Computed values

r2SCAN meta-GGA run on SrAl₄O₇ (strontium dialuminate) [C2/c, monoclinic] finished: calculated E_gap = 4.47 eV [observed: SrAl4O7 (C2/c): optical gap 5.11 eV (powder, doped with 15% Dy3+, combustion synthesis, UV absorption)]
HSE06 hybrid DFT run on dolomite-type B₂O₆SnSr [R3̄, rhombohedral] finished: calculated E_gap = 5.77 eV
r2SCAN+rVV10 run on CrNb₃S₆ [P6₃22, hexagonal] finished: calculated E_gap = 0.00 eV
HSE06 hybrid DFT run on CHf₂N₄ [P3̄m1, trigonal] finished: calculated E_gap = 3.56 eV
HSE06 hybrid DFT run on Sr₂NiWO₆ (strontium nickel tungstate) [P2₁/c, monoclinic] finished: calculated E_gap = 4.38 eV [observed: Sr2NiWO6 (I4/m): band gap 3.3 eV (powder, UV-vis diffuse reflectance)]
HSE06 hybrid DFT run on H₇KMg₂Na₂ [I4/mmm, tetragonal] finished: calculated E_gap = 4.38 eV
GW (G0W0 from r2SCAN) run on wurtzite CdTe [P63mc] finished: calculated E_gap = 1.86 eV [observed: CdTe (P63mc): band gap 1.47 eV (film, UV-Vis absorption)]
r2SCAN+U run on rhombohedral lanthanum orthoferrite finished: calculated E_gap = 2.76 eV
HSE06 hybrid DFT run on Cu4SnS4 [Pnma] finished: calculated E_gap = 0.58 eV [observed: band gap 0.92 eV (orthorhombic room-temperature phase, powder, 300 K, diffuse reflectance spectroscopy)]
G0W0 with spin-orbit coupling run on SSeTl [C2, monoclinic] finished: calculated E_gap = 1.49 eV
HSE06 hybrid DFT run on O₇SnTiY₂ [Imma, orthorhombic] finished: calculated E_gap = 4.62 eV
HSE06 hybrid DFT run on Cr₆O₁₁ [P1̄, triclinic] finished: calculated E_gap = 1.25 eV